DFT results

When chalcopyrite ZnGeAs$_{2}$ (at 1 GPa) is calculated with r2SCAN, the volume per atom is 22 Å³/atom. Measurements on ZnGeAs2 (I-42d) at ambient pressure find a volume of 22.40 Å³/atom (diffraction).
We ran PBEsol on tetragonal Ag2 Cd1 O4 Si1 in I$\bar{4}$ and found that its volume per atom is 13 Å³/atom.
When orthorhombic iron cobalt nickel boride (FeCoNi$_{6}$B$_{4}$) in Amm2 (at 4 GPa) is calculated with PET-OMat-S (machine-learned potential), the volume per atom is 9 Å³/atom.
When tetragonal ruthenium platinum nickel silicide (RuPt$_{2}$Ni$_{2}$Si$_{5}$) in P4mm is calculated with PET-OMat-S (machine-learned potential), the volume per atom is 13 Å³/atom.
When tetragonal copper strontium tin selenide (Cu$_{2}$SrSnSe$_{4}$) in I$\bar{4}$2m is calculated with PBEsol, the volume per atom is 24 Å³/atom.
We ran HSE06 on tetragonal Ti-Cu compound Ti$_{2}$Cu$_{3}$ in P4/nmm (+3.6% biaxial strain in the (001) plane) and found that its volume per atom is 14 Å³/atom. Experimentally, unstrained Ti2Cu3 (P4/nmm) has a volume of 13.67 Å³/atom (diffraction).
We ran MACE-MPA-0 (machine-learned potential) on monoclinic barium strontium zinc oxide (Ba$_{3}$SrZn$_{2}$O$_{6}$) in C2 and found that its volume per atom is 18 Å³/atom.
We ran r2SCAN on In3Al2As2Sb3 in Cm (+2% biaxial strain in the (001) plane) and found that its volume per atom is 31 Å³/atom.
We ran optB88-vdW on orthorhombic cadmium calcium oxide (Cd$_{3}$CaO$_{4}$) in Cmmm and found that its volume per atom is 14 Å³/atom.
When Ge3Si6C5 in R3m (at 1 GPa) is calculated with GFN1-xTB (tight binding) (remark: doubtful: it relaxed to a cell whose proportions differ from the given one's by over 8%), the volume per atom is 14 Å³/atom.
When Ru2CoPt4Cu in P4/mmm is calculated with HSE06 (remark: doubtful), the volume per atom is 14 Å³/atom.
When triclinic C$_{17}$H$_{22}$O$_{5}$S in P1 (at 3 GPa) is calculated with PET-OMat-S+D3(BJ) (machine-learned potential), the volume per atom is 8 Å³/atom. As measured, C17H22O5S (P1) at ambient pressure has a volume of 9.11 Å³/atom (100 K, diffraction).
We ran r2SCAN on rhombohedral hafnium platinum nickel germanide (Hf$_{2}$PtNiGe$_{2}$) in R3m and found that its volume per atom is 18 Å³/atom.
We ran GFN1-xTB (tight binding) on orthorhombic C3 Si2 in Imm2 (at 3 GPa) and found that its volume per atom is 10 Å³/atom.
When rhombohedral yttrium selenide (Y$_{3}$Se$_{2}$) in R$\bar{3}$m is calculated with MS1, the volume per atom is 27 Å³/atom.
When aluminum arsenide (AlAs) (-2% biaxial strain in the (001) plane) is calculated with PET-OMat-S (machine-learned potential), the volume per atom is 23 Å³/atom. As measured, unstrained AlAs (F-43m) has a volume of 22.67 Å³/atom (diffraction).